Zr₂VCo₂Cu [P1̄, triclinic] by DFT (PBEsol) -> density of states within about 0.4 eV of the Fermi level 1.088 states/eV per atom, energy relative to the C2/m order -0.146 meV/atom
Ba₂SrY₃Ag₃Sn₃ [Imm2, orthorhombic], ε_biax = +1% in the (100) plane by DFT (PBEsol) -> density of states within about 0.4 eV of the Fermi level 0.597 states/eV per atom, energy relative to the unstrained cell 1.103 meV/atom, mean in-plane stress, positive in tension 0.680 GPa
Pb₃Nb₂TiO₉ [P3̄m1, trigonal], using the Ba₃Nb₂TiO₉ cell parameters by optB86b-vdW -> density of states within about 0.4 eV of the Fermi level 0.337 states/eV per atom
Zr₂NbWS₈ [Imm2, orthorhombic] by rVV10 -> density of states within about 0.4 eV of the Fermi level 0.327 states/eV per atom
AgAu₅In₄Sb₄ [P1̄, triclinic], at p = 1.5 GPa by BEEF-vdW -> density of states within about 0.4 eV of the Fermi level 0.389 states/eV per atom
C₇Si₅ [Pm, monoclinic] by DFT-LDA -> density of states within about 0.4 eV of the Fermi level 0.153 states/eV per atom
UAs2 [Pnma], +3.6% biaxial strain in the (100) plane by DFT (PBEsol) -> density of states within about 0.4 eV of the Fermi level 1.947 states/eV per atom, spin polarisation near the Fermi level 79.93 %, largest spin moment on one atom 1.762 μB, energy relative to the unstrained cell 17.89 meV/atom, mean in-plane stress, positive in tension 3.733 GPa [expt.: unstrained UAs2 (P4/nmm): ordered moment 1.61 μB (for U)]
CrBiTe₂ [R3̄m, rhombohedral], at p = 4.5 GPa by r2SCAN meta-GGA -> density of states within about 0.4 eV of the Fermi level 0.298 states/eV per atom, largest spin moment on one atom 3.064 μB
BaLuP₂O₈ [P3̄m1, trigonal], ε_biax = -2% in the (0001) plane by r2SCAN meta-GGA -> density of states within about 0.4 eV of the Fermi level 0.755 states/eV per atom, energy relative to the unstrained cell 6.044 meV/atom, mean in-plane stress, positive in tension -3.180 GPa
Sn₃ZnN₂ [P6₃/mmc, hexagonal] by DFT (PBEsol) -> density of states within about 0.4 eV of the Fermi level 0.272 states/eV per atom
CoCu₆Al₇ [P2/m, monoclinic], ε_biax = +1.5% in the (001) plane by r2SCAN meta-GGA (remark: doubtful: the k-mesh, or the interpolation on it, may be too coarse) -> density of states within about 0.4 eV of the Fermi level 0.249 states/eV per atom
NbW₃Se₆Te₂ [P6̄m2, hexagonal], under uniaxial strain of +0.8% in the [11̄00] direction by r2SCAN+D3(BJ) -> density of states within about 0.4 eV of the Fermi level 0.253 states/eV per atom, energy relative to the unstrained cell 0.053 meV/atom, uniaxial stress, positive in tension 0.494 GPa
Au₅InF₈ [R3̄m, rhombohedral] by MN15-L -> density of states within about 0.4 eV of the Fermi level 0.650 states/eV per atom
LaMnAl₆ [P4/mmm, tetragonal], alternating spin-up and spin-down (001) planes by DFT (PBEsol) -> density of states within about 0.4 eV of the Fermi level 0.532 states/eV per atom, largest spin moment on one atom 2.334 μB, energy relative to the ferromagnetic start 18.87 meV per Mn atom
HfTa₂Pt₂S₁₀ [C2/m, monoclinic], ε_biax = +4.5% in the (001) plane by rev-vdW-DF2 -> density of states within about 0.4 eV of the Fermi level 0.330 states/eV per atom, energy relative to the unstrained cell 19.28 meV/atom, mean in-plane stress, positive in tension 3.280 GPa
Ni₁₂AlP₃ [P4/mmm, tetragonal], ε_biax = +1.6% in the (100) plane by r2SCAN meta-GGA -> density of states within about 0.4 eV of the Fermi level 0.751 states/eV per atom, energy relative to the unstrained cell 4.717 meV/atom, mean in-plane stress, positive in tension 4.261 GPa
Zr₈Rh₂FeNi [P42₁2, tetragonal], (001)-plane biaxial strain: -2.25%, cell clamped out of plane by DFT (PBEsol) -> density of states within about 0.4 eV of the Fermi level 1.131 states/eV per atom, energy relative to the unstrained cell 20.61 meV/atom, mean in-plane stress, positive in tension -8.277 GPa
La₄Ni₄Ge₂AsP [Imm2, orthorhombic], under uniaxial strain of +2.4% in the [010] direction by r2SCAN meta-GGA -> density of states within about 0.4 eV of the Fermi level 0.665 states/eV per atom, energy relative to the unstrained cell 3.754 meV/atom, uniaxial stress, positive in tension 2.481 GPa
In₄HgSe₃ [P2/c, monoclinic], using the In₄HgTe₃ cell parameters by r2SCAN meta-GGA -> density of states within about 0.4 eV of the Fermi level 0.326 states/eV per atom
MnAg₃Se₄ [I4̄2m, tetragonal], alternating spin-up and spin-down (101) planes by DFT (PBEsol) -> density of states within about 0.4 eV of the Fermi level 0.492 states/eV per atom, largest spin moment on one atom 2.222 μB, energy relative to the ferromagnetic start 40.70 meV per Mn atom
In₅GaAlSb₇ [R3m, rhombohedral] by vdW-DF-cx -> density of states within about 0.4 eV of the Fermi level 0.560 states/eV per atom
MoPt₁₂ [Im3̄, cubic] by PBEsol+SOC -> density of states within about 0.4 eV of the Fermi level 1.084 states/eV per atom
Ga₆S₂Se₂Te₅ [C2/m, monoclinic] by DFT-LDA -> density of states within about 0.4 eV of the Fermi level 0.197 states/eV per atom
NbMo₃S₇Se [Cm, monoclinic] by BEEF-vdW -> density of states within about 0.4 eV of the Fermi level 0.306 states/eV per atom